When InNaO [P4/mmm] is calculated with DFT-PBE (remark: doubtful), the average electron speed at the Fermi level is 5.841 10⁵ m/s. We ran DFT (LDA) on Sb [Pm-3m] and found that its average electron speed at the Fermi level is 15.94 10⁵ m/s. We ran DFT-r2SCAN on B2 ZrRu (P = 4 GPa) (remark: doubtful) and found that its average electron speed at the Fermi level is 6.968 10⁵ m/s. We ran RPBE on hcp Co [P63/mmc] (started as hcp) (remark: doubtful) and found that its average electron speed at the Fermi level is 3.406 10⁵ m/s. We ran vdW-DF-cx on AuBNCl [P3m1] and found that its average electron speed at the Fermi level is 1.770 10⁵ m/s. We ran DFT-PBE on TiWN2 [P4/mmm] (on the lattice of TiNbN2) (remark: doubtful) and found that its average electron speed at the Fermi level is 6.144 10⁵ m/s. We ran DFT-PBE on MoVN2 [P4/mmm] and found that its average electron speed at the Fermi level is 4.336 10⁵ m/s. When CaPd [Pm-3m] (with the lattice vectors of CaHg) is calculated with DFT-r2SCAN (remark: doubtful), the average electron speed at the Fermi level is 7.242 10⁵ m/s. We ran DFT-PBE on TiMoN2 [P-3m1] (with the lattice vectors of ZrMoN2) and found that its average electron speed at the Fermi level is 3.206 10⁵ m/s. When Ni3Pt [Pm-3m] (on the lattice of Ni3Fe) is calculated with revTPSS (remark: doubtful), the average electron speed at the Fermi level is 2.621 10⁵ m/s. We ran DFT-PBEsol on Heusler MnFe2Al [Fm-3m] (remark: not the ground state) and found that its average electron speed at the Fermi level is 1.183 10⁵ m/s, its Voigt–Reuss–Hill shear modulus is 140.7 GPa, its Young's modulus (Voigt–Reuss–Hill average) is 348.7 GPa, its elastic stiffness coefficient c11 is 350.9 GPa, its elastic stiffness coefficient c12 is 158.6 GPa and its elastic stiffness coefficient c44 is 181.6 GPa. When platinum monosulfide [P6_3/mmc] is calculated with DFT-PBEsol (remark: doubtful), the average electron speed at the Fermi level is 4.242 10⁵ m/s. When TmSb [P63/mmc] is calculated with DFT-PBE, the average electron speed at the Fermi level is 0.680 10⁵ m/s, the degree of spin polarisation around EF is -85.90 %, the largest atomic spin magnetic moment is 1.456 μ_B and the energy difference ΔE vs. the rock salt (B1) structure is 39.34 meV/atom. When CdMnO2 [R-3m] (+2.4% (0001) biaxial strain, out-of-plane dimension fixed) is calculated with DFT-PBEsol, the average electron speed at the Fermi level is 2.378 10⁵ m/s and the largest atomic spin magnetic moment is 4.357 μ_B. We ran revPBE on CsCl-type MgPd [Pm-3m] (remark: doubtful) and found that its average electron speed at the Fermi level is 6.392 10⁵ m/s. We ran DFT-PBE on Au3La [Fm-3m] and found that its average electron speed at the Fermi level is 7.177 10⁵ m/s. We ran DFT-PBEsol on RbLiAu2 [P4/mmm] (remark: doubtful) and found that its average electron speed at the Fermi level is 6.189 10⁵ m/s. We ran DFT-PBEsol on IrAgCu [P3m1] (remark: doubtful) and found that its average electron speed at the Fermi level is 3.826 10⁵ m/s. When γ-CuTi-type TiAg is calculated with TPSS (remark: doubtful), the average electron speed at the Fermi level is 3.715 10⁵ m/s. When AuGaSe2 [P3m1] is calculated with DFT-PBEsol (remark: doubtful), the average electron speed at the Fermi level is 2.952 10⁵ m/s. We ran PBE+rVV10L on Co2FeAl [Fm-3m] (+1% axial strain in the [001] direction) and found that its average electron speed at the Fermi level is 6.389 10⁵ m/s and its largest atomic spin magnetic moment is 2.751 μ_B. Experiment gives CoFe0.5Al0.5 (Pm-3m) an ordered moment of 2.68 μB (film, 10 nm, for Fe, 300 K, XMCD sum rules). When CaCuOSe [Pmmm] is calculated with PBE+U, the average electron speed at the Fermi level is 4.695 10⁵ m/s. When NiW2 [Fm-3m] is calculated with DFT-PBE (remark: doubtful), the average electron speed at the Fermi level is 3.609 10⁵ m/s. When BiInAsSb [R3m] is calculated with DFT (LDA) (remark: doubtful), the average electron speed at the Fermi level is 9.540 10⁵ m/s.